First-principles data

Experimentally, PtSe2 (P-3m1) has a volume of 20.18 Å³/atom (diffraction). r2SCAN+rVV10 predicts that 1T-platinum diselenide [P3̄m1] has a volume of 21 Å3/atom.
MACE-MPA-0 (machine-learned potential) gives Ga₂Li₂SeTe₃ [Fmm2] (at p = 4.5 GPa) a volume of 23 Å3/atom.
DFT (PBEsol) predicts that TlYTe2 [I4/mcm] has a volume of 32 Å3/atom.
SevenNet-l3i5+D3(BJ) (machine-learned potential) gives Ga₂SeS [P6₃mc] a volume of 23 Å3/atom.
MACE-MPA-0 (machine-learned potential) gives VY₂P₂O₂ [P6̄m2] (at p = 2.5 GPa) a volume of 18 Å3/atom.
DFT (PBE) predicts that Zn₂SeTe [R3̄m] has a volume of 22 Å3/atom.
PET-OMAD-S (machine-learned potential) gives PdPt₅Ge₂Si [Amm2] (at p = 9 GPa) a volume of 14 Å3/atom.
Experiment gives PdSn2 (I41/acd) a volume of 21.37 Å³/atom (diffraction). rev-vdW-DF2 predicts that PdSn₂ [I4/mmm] has a volume of 22 Å3/atom.
DFT (PBE) gives Ga₃In₂AlN₆ [Cm] (uniaxial strain ∥ [100]: +1.5%) a volume of 13 Å3/atom.
DFT (PBE) gives Cd2SeS [P63mc] a volume of 28 Å3/atom.
SevenNet-0+D3(BJ) (machine-learned potential) gives Mo₃WS₈ [Pmm2] (+2% (010) biaxial strain) a volume of 18 Å3/atom.
DFT (r2SCAN) gives Mg₄PBr₅ [P6̄2m] a volume of 28 Å3/atom.
PET-OMAD-S (machine-learned potential) predicts that SnSi₅ [P3m1] (-2.4% (0001) biaxial strain) has a volume of 21 Å3/atom.
MACE-MPA-0 (machine-learned potential) gives NbNaN₂ [R3̄m] (uniaxial strain ∥ [11̄00]: +1%) a volume of 12 Å3/atom.
In the lab, ScN (Fm-3m) shows a volume of 11.46 Å³/atom (diffraction). WC predicts that ScN (scandium nitride) [P6₃/mmc] has a volume of 12 Å3/atom.
PBE+D3(BJ) gives GaAlAsSb [P3m1] (+1% biaxial strain in the (0001) plane) a volume of 26 Å3/atom.
MACE-MPA-0 (machine-learned potential) gives MnSe₂ (manganese diselenide) [Pa3̄] a volume of 19 Å3/atom.
Experimentally, CO2 (Pa-3) has a volume of 14.82 Å³/atom (150 K, diffraction). revPBE+D3(BJ) gives CO2 [Ima2] a volume of 9 Å3/atom.
TPSS gives In2MgPb [P63/mmc] a volume of 29 Å3/atom.
DFT (PBE) gives Nb₄AsP₃ [Pmm2] a volume of 17 Å3/atom.
EAM (force field) gives FePdNi2 [Pmm2] a volume of 12 Å3/atom.
DFT (PBE) predicts that ZrHfSi₂O₈ [I4̄m2] (uniaxial strain ∥ [001]: +2%) has a volume of 11 Å3/atom.
DFT (PBE) predicts that HfMgSb₂ [R3̄m] has a volume of 26 Å3/atom.
DFT (PBEsol) gives CuAsF₄ [Cmmm] (at p = 3 GPa) a volume of 13 Å3/atom.
DFT (LDA) gives AgIrMoW [Pmm2] (uniaxial strain ∥ [100]: -1.6%) a volume of 15 Å3/atom.
GFN1-xTB (tight binding) predicts that In₃P₂As [Imm2] has a volume of 27 Å3/atom.
PBE+D3(BJ) gives Be3MgO4 [I-42m] (-1% biaxial strain in the (100) plane) a volume of 8 Å3/atom.
PET-OMAD-S (machine-learned potential) gives In3GaAl2P6 [P3m1] a volume of 23 Å3/atom.
When CaAl2Si2O8 (P-1) is measured, the volume is 12.85 Å³/atom (diffraction). DFT (PBE) predicts that CaAl2Si2O8 [P-3c1] has a volume of 13 Å3/atom.
DFT (PBEsol) predicts that SbGaS₂Te [Imm2] has a volume of 29 Å3/atom.
PBE+D3(BJ) gives ReSn₂WS₈ [P3m1] a volume of 20 Å3/atom.
vdW-DF-C09 predicts that Ni₃CoSi₈ [C2/m] (+2% (100) biaxial strain) has a volume of 13 Å3/atom.